NiW3 (Pm-3m)
functional: EAM (force field)
shear modulus (Hill average): 44.98 GPa
Young's modulus (Hill average): 123.0 GPa
elastic constant C11: 177.0 GPa
elastic constant C12: 143.5 GPa
elastic constant C44: 84.83 GPa

SnO (Pmn21)
functional: rVV10
longest distance from O to its first shell of neighbours: 2.189 Å

CoFe2Ni (P4/mmm)
functional: PET-OMat-S (machine-learned potential)
volume: 11 Å³ per atom

Mo4SSe7 (Cm)
functional: PBE+D3(BJ)
hole mass (harmonic mean over directions): 0.908 m_e

Ag3CMg (Pm-3m), fixed MgCNi3 cell
functional: GGA-PBE
density of states within about 0.2 eV of the Fermi level: 0.120 states/eV per atom

GaIn2N3 (Imm2)
functional: GGA-PBE
remark: doubtful: the gap is so narrow that the bands may be crossed or inverted
calculated smallest direct gap: 0.058 eV

InAlPSb (Pmm2), -1% uniaxial strain along [001]
functional: GGA-PBEsol
lattice constant a: 4.219 Å
lattice constant b: 4.287 Å
lattice constant c: 5.948 Å
density: 4.546 g/cm³
mean distance to the nearest neighbour: 2.520 Å
shortest distance from P to its first shell of neighbours: 2.435 Å

titanium dioxide (Fd-3m), -1.5% (110) biaxial strain
functional: PET-OMAD-S (machine-learned potential)
energy relative to the unstrained cell: 3.092 meV/atom
mean in-plane stress, positive in tension: -1.331 GPa

AlAs3In2 (I-4m2)
functional: SCAN
volume: 26 Å³ per atom

GaAlAs2 (Pmn21)
functional: HSE06
calculated band gap: 1.7 eV

3R-niobium disulfide
functional: PBE+D3(BJ)
bulk modulus: 57 GPa
measured: bulk modulus 57 GPa (3-layer polytype, powder X-ray diffraction in a diamond anvil cell to 14 GPa)

orthorhombic perovskite calcium titanate, +2% (001) biaxial strain
functional: LDA
calculated smallest direct gap: 2.155 eV
measured: unstrained CaTiO3 (orthorhombic perovskite, Pnma): smallest direct gap 3.5 eV (Gamma-Gamma, approximate)